ordered Si0.5Ge0.5 [C2/c]
functional: DFT-PBEsol
average volume per atom: 21.4 Å^3/atom

KYGa2Sb2 [Pmm2]
functional: DFT-PBE
lattice parameter a: 4.153 angstrom
b-axis lattice constant: 4.292 angstrom
unit-cell edge length c: 9.965 angstrom
crystal density: 4.777 g/cm3
avg. NN distance r_NN: 2.909 angstrom
minimum distance from Ga to its nearest neighbors: 2.599 angstrom

ordered Sn0.25Si0.75O2 [Cmmm]
functional: DFT (r2SCAN)
lattice parameter a: 6.021 angstrom
b-axis lattice constant: 6.212 angstrom
unit-cell edge length c: 5.658 angstrom
crystal density: 5.194 g/cm3
avg. NN distance r_NN: 1.805 angstrom
minimum distance from O to its nearest neighbors: 1.761 angstrom

Au4InGe [P-6m2]
functional: DFT-PBE
ΔE_f: 0.01 eV/atom

HfSSe [P3m1], +0.75% [1-100] uniaxial strain
functional: DFT-PBE
calculated E_g (direct): 1.503 eV

WO3 [Pm-3m], -2% biaxial strain in the (110) plane
functional: DFT (LDA)
strain energy: 16.50 meV atom⁻¹
average in-plane stress (tensile positive): -10.21 GPa

InSb3Se6 [R3m]
functional: PBE+D3(BJ)
crystal density: 6.104 g/cm3
avg. NN distance r_NN: 2.802 angstrom
lattice parameter a: 4.019 angstrom
unit-cell edge length c: 55.65 angstrom
Se-site bond distance averaged over the first neighbor shell: 2.866 angstrom

V2SnGe [Pmmm], at 12 GPa
functional: DFT-PBE
density of states N(E) averaged over approximately E_F ± 0.2 eV: 0.781 states/eV per atom
average band velocity magnitude at E_F: 3.804 10⁵ m/s

TiCoCuAg [P4mm]
functional: r²SCAN+rVV10
density of states N(E) averaged over approximately E_F ± 0.2 eV: 0.884 states/eV per atom

Li2HfWO6 [P4/m]
functional: PET-MAD-S 1.6 (machine-learned potential)
average volume per atom: 11.5 Å^3/atom

ScVH2 [Pmmm]
functional: PET-MAD-S 1.6 (machine-learned potential)
ΔE_f: -0.22 eV/atom

CaPbTi2O6 [P4mm], -1.2% [110] uniaxial strain
functional: PET-OMAD-S (machine-learned potential)
strain energy: 0.952 meV atom⁻¹
uniaxial stress (tension positive): -1.962 GPa

NiSe [P42/mmc], -1.5% uniaxial strain along [001]
functional: DFT (LDA)
average band velocity magnitude at E_F: 2.048 10⁵ m/s

SrCa3Zn2N4 [Amm2]
functional: DFT-PBEsol
remark: doubtful
direction-averaged hole mass m_h (harmonic mean): 0.762 m₀

ScNbGa2 [P4/mmm]
functional: rSCAN
density of states N(E) averaged over approximately E_F ± 0.2 eV: 0.602 states/eV per atom
average band velocity magnitude at E_F: 2.996 10⁵ m/s

YAgSTe [Pmm2]
functional: DFT-PBEsol
remark: doubtful: the gap is so narrow that the bands may be inverted
direction-averaged hole mass m_h (harmonic mean): 0.733 m₀

PbHgS2 [Amm2]
functional: vdW-DF-cx
density of states N(E) averaged over approximately E_F ± 0.2 eV: 0.340 states/eV per atom
average band velocity magnitude at E_F: 3.716 10⁵ m/s

Cs4Au6S5 [P31m], under 0.5 GPa pressure
functional: DFT-PBEsol
electron effective mass: 0.62 m₀

In5GaAs6 [P31m]
functional: PET-OMAD-S (machine-learned potential)
lowest Γ-point phonon frequency excluding acoustic modes (imaginary reported as negative): 40.09 cm⁻¹

Hf2RuNi [Immm]
functional: PET-OMat-S (machine-learned potential)
bulk modulus: 168 GPa

Pr2TiCoO6 [Fm-3m]
functional: SevenNet-l3i5 (machine-learned potential)
lowest Γ-point phonon frequency excluding acoustic modes (imaginary reported as negative): -262.1 cm⁻¹

YPb3 [Pm-3m], under 10 GPa pressure
functional: DFT-PBEsol
lattice parameter a: 4.595 angstrom
crystal density: 12.16 g/cm3
avg. NN distance r_NN: 3.249 angstrom
mean distance between the lead site and the 12 closest atoms: 3.249 angstrom
measured: YPb3 (Pm-3m) at ambient pressure: a = 4.823 Å (diffraction)

TaNb3C4 [Cmmm], +2% biaxial strain in the (001) plane, other dimensions held
functional: DFT-PBE
calculated electronic band gap: 0.00 eV

BiSb3Se2Te4 [Cm], +1.5% uniaxial strain along [010]
functional: rev-vdW-DF2
strain energy: 1.175 meV atom⁻¹
uniaxial stress (tension positive): 0.748 GPa